Calculated properties

[r²SCAN] Cr4Cu2CN (Pmm2), +1.5% uniaxial deformation along [001] (remark: doubtful): magnetization M = 0.1 μ_B/atom
[rVV10] VHf2SeS5 (Cm), at 3 GPa: magnetization M = 0.1 μ_B/atom
[r2SCAN+D3(BJ)] VS2 (vanadium disulfide) (Fmm2): magnetization M = 0.3 μ_B/atom
[PBEsol+SOC] UOS (uranium oxysulphide) (P4/nmm): magnetization M = 0.5 μ_B/atom
[GGA-PBEsol] FeCoPtNi (P2/m), +2% biaxial strain in the (100) plane: magnetization M = 1.4 μ_B/atom [expt.: unstrained Fe0.25Co0.25Ni0.25Pt0.25 (alloy, Fm-3m): saturation moment per atom = 1.456 μB (50 K, isothermal magnetization curve)]
[HISS] Mn3Ag2 (I4/mmm): magnetization M = 2.8 μ_B/atom
[GGA-PBEsol] RbSbV2O6 (I-42m): magnetization M = 0.1 μ_B/atom
[LAK] Sc3CoAg2 (P4/mmm), (001) in-plane biaxial strain of +2.25%, no out-of-plane cell relaxation: magnetization M = 0.1 μ_B/atom
[HSE06] Mn2Se3 (P21/m): magnetization M = 1.6 μ_B/atom
[GGA-PBEsol] TaTi3Co12 (Immm), at p = 3 GPa: magnetization M = 0.7 μ_B/atom
[SCAN+rVV10] NpFe2Si2 (I4/mmm): magnetization M = 0.5 μ_B/atom
[optPBE-vdW] Cr2Ir3Pt3 (Fmmm): magnetization M = 0.5 μ_B/atom
[GGA-PBEsol] BaCeCo2O6 (P4/mmm), at p = 2 GPa (remark: doubtful): magnetization M = 0.2 μ_B/atom
[GGA-PBEsol] CaOsF6 (R-3m): magnetization M = 0.2 μ_B/atom
[BEEF-vdW] Fe2S3N (Cc): magnetization M = 0.1 μ_B/atom
[HSE06] Mg2LaSmCu4 (P-6m2), -1% uniaxial deformation along [0001]: magnetization M = 0.8 μ_B/atom
[HLE17] LaFe2CoC (P4/mmm): magnetization M = 1.2 μ_B/atom
[HSE06] U2BiN2 (I4/mmm), +0.8% biaxial strain parallel to (001): magnetization M = 0.7 μ_B/atom
[HSE06] VMo2PtSe8 (P2/m) (remark: doubtful): magnetization M = 0.1 μ_B/atom
[r²SCAN] Fe2Co9Pd (P3m1), +1% uniaxial strain along [0001]: magnetization M = 1.8 μ_B/atom
[GGA-PBEsol] Mn3Fe3PtCo (P4mm), +0.75% biaxial strain parallel to (001) (remark: doubtful): magnetization M = 0.8 μ_B/atom
[TASK] BaGdFe4O7 (I-4): magnetization M = 1.8 μ_B/atom
[r²SCAN] MnCo5Tl6 (Cmmm), +1% biaxial strain parallel to (001): magnetization M = 0.9 μ_B/atom
[GGA-PBEsol] Nb2Co4Si3 (P-3m1), in the Nb2Co4Al3 lattice: magnetization M = 0.4 μ_B/atom
[GGA-PBEsol] Cu3Au-type VPt3, at p = 1.5 GPa: magnetization M = 0.3 μ_B/atom [expt.: VPt3 (Cu3Au type, Pm-3m) at ambient pressure: saturation moment per atom = 0.0253 μB (atomically ordered)]
[GGA-PBEsol] Ba2PrRuO6 (P4/mmm), ε = +4.5% along [100], all other strain components zero (remark: doubtful): magnetization M = 0.3 μ_B/atom
[GGA-PBEsol] PbTi2RuO6 (Fm-3m), at p = 8 GPa: magnetization M = 0.4 μ_B/atom
[HSE06] MnNi2Mg3 (P4/mmm) (remark: not the ground state; doubtful: it relaxed to a cell whose proportions differ from the given one's by over 8%): magnetization M = 0.1 μ_B/atom
[LDA] FeCo2PtN (P4/mmm), +2% biaxial strain in the (001) plane: magnetization M = 1.1 μ_B/atom
[GGA-PBEsol] Cs2NaRuC6N6 (Fm-3m): magnetization M = 0.1 μ_B/atom
[GGA-PBEsol] Cs2NiRhS4 (P2/c), -3% uniaxial deformation along [010]: magnetization M = 0.1 μ_B/atom
[r²SCAN] Fe (iron) (Fm-3m), moments aligned in the same direction: magnetization M = 2.8 μ_B/atom [expt.: Fe (Im-3m): saturation moment per atom = 2.218 μB]